GGA-PBE gives a phosphorus substitutional on carbon (PC) (site 2 of 4) in trigonal NbSi3C4 [P3m1] (on 1 of 16 sublattice sites) a substitution energy of 0.05 eV.
GGA-PBEsol gives a (110) film of MgSiN2 (about 10 Å thick (on the ordered crystal's own axes), with Be for the outermost Mg) an electron affinity of 3.57 eV.
GGA-PBEsol gives neutral zinc on the germanium site (ZnGe) in rhombohedral ordered ZnSn0.5Ge0.5O3 [R3] (simulation box of 40 atoms) a net spin moment of the cell of 1.988 μB and a largest spin moment on one atom of 0.145 μB.
MACE-MPA-0 (machine-learned potential) gives La4AlGa3O12 [R-3] a formation energy of -2.99 eV/atom.
PW91 gives cubic ordered PbSe0.25S0.75 [Pm-3m] (remark: doubtful: it includes the strain energy of another functional's geometry) an energy of mixing from PbSe and PbS in the Fm-3m structure of 9.815 meV/atom.
GGA-PBEsol gives a (101) film of BiSc2O4Br (film thickness ~7 Å, plane indexed on the ordered lattice) an ionization energy of 5.44 eV.
PBE+D3(BJ) predicts that a sheet of α-TeI [P-1] (2 layers) has a mean distance to the nearest neighbour of 2.891 Å, a height between the outermost atoms of 12.18 Å and a mean spacing of the layers of 7.507 Å.
TPSS predicts that orthorhombic AlSc2YN4 [Cmmm] has a calculated band gap of 0.24 eV.
HSEsol gives a trigonal ordered CdSe0.5Te0.5(11-20) slab [P3m1] (11.3 Å slab) an ionization energy of 6.06 eV.
In the lab, HfSiO4 (I41/amd) shows a volume of 10.73 Å³/atom (diffraction). PET-OMat-S (machine-learned potential) gives zircon-type HfSiO4 a volume of 11.0 Å³/atom.
PBE+D3(BJ) predicts that monoclinic HfSeS [Cm] has a calculated smallest direct gap of 1.273 eV.
LDA predicts that trigonal MoTiWS6 [P3m1] has a density of states within about 0.4 eV of the Fermi level of 0.199 states/eV per atom.
r²SCAN predicts that a tetragonal VLaO4(110) slab (10.5 Å slab) has a mean distance to the nearest neighbour of 1.833 Å, a distance between the film's outermost nuclei of 9.809 Å and a shortest distance between two atoms of 1.693 Å.
PET-MAD-S 1.6 (machine-learned potential) gives a half-Heusler PtHfGe(110) slab (8.6 Å slab) a surface energy of 2.10 J/m2.
HSE gives a trigonal CdMgAsCl(11-20) slab [P3m1] (8.8 Å slab) (remark: doubtful: the cells may differ in a second way, such as a distortion that only some of them made, so their differences needn't come from the stated change) a calculated smallest direct gap of 1.214 eV.
Experimentally, SnS (Pnma) has an ionisation energy of 4.71 eV (single crystal, 300 K, XPS). revTPSS gives an orthorhombic SnS(010) slab [Pnma] (8.0 Å slab) an ionization energy of 5.13 eV.
r²SCAN predicts that a chalcopyrite MgSiAs2(110) slab (12.6 Å slab) (remark: doubtful: it includes the strain energy of another functional's geometry) has a surface energy of 0.75 J/m2.
LDA gives tetragonal Sn2In2Au5Ag7 [I-42m] a formation energy of -0.08 eV/atom.
LDA predicts that an orthorhombic ordered Sn0.5Si0.5O2(010) slab [Cmmm] (6.4 Å slab) has a calculated band gap of 1.62 eV.
GGA-PBEsol gives a trigonal Pb3SSeTe(11-20) slab [P3m1] (8.7 Å slab) an ionization energy of 4.76 eV.
GGA-PBEsol gives a (110) film of InN (slab thickness of about 11 Å) an ionization energy of 5.30 eV.
r²SCAN+D3(BJ) gives a rhenium substitutional on molybdenum (ReMo) (next to 6 S) in trigonal ordered MoS1.5Te0.5 [P3m1] (on 1 of 8 sublattice sites) a lattice constant a of 3.269 Å, a lattice constant c of 12.70 Å, a mean distance from the doped site to its 6 nearest neighbours of 2.394 Å and a change in volume per atom of 0.473 %.
GGA-PBEsol gives a neutral Ti vacancy in TiWSi4 [F222] (36-atom cell) a mean outward shift of the defect site's first shell of neighbours of -0.049 Å and a largest shift of a host atom of 0.154 Å.
MACE-MPA-0 (machine-learned potential) gives the neutral barium self-interstitial (Ba_{i}) in orthorhombic BaLi2Si [Pmmn] (32-atom supercell, referenced to the pure elements) a formation energy of 1.44 eV.
LDA (VWN) gives a cubic ordered Ta0.5Nb0.5Tc(110) slab [Fm-3m] (6.8 Å slab) (remark: doubtful) a density of states within about 0.2 eV of the Fermi level of 0.896 states/eV per atom.
r²SCAN gives a sulfur substitutional on selenium (SSe) in pyrite-type OsSe2 (on 1 of 16 sublattice sites) (remark: doubtful) a density of states within about 0.4 eV of the Fermi level of 0.063 states/eV per atom.
PBE+D3(BJ) gives the neutral selenium vacancy (VSe) in beta-InSe [P63/mmc] (-4.5% biaxial strain in the (0001) plane, 32-atom supercell) a mean outward shift of the defect site's first shell of neighbours of -0.270 Å and a largest shift of a host atom of 0.279 Å.
PET-OMat-S (machine-learned potential) predicts that Mg3HgGe2Se8 [C2] has a bulk modulus of 28 GPa.
r²SCAN+rVV10 gives rhombohedral GeIn2Te4 [R3m] a density of states within about 0.4 eV of the Fermi level of 0.229 states/eV per atom.
r²SCAN gives O substituting for N in TaNbN2 [P-6] (1 in 18) (remark: doubtful: it includes the strain energy of another functional's geometry) a substitution energy of -0.93 eV.
MACE-MPA-0 (machine-learned potential) gives triclinic ordered HfSn0.5Si0.5O4 [P-1] an elastic Debye temperature of 509.2 K.
r²SCAN+rVV10 gives a sheet of Janus SnSSe [P3m1] (1 ML) (remark: doubtful: it includes the strain energy of another functional's geometry) a formation energy of -0.45 eV/atom.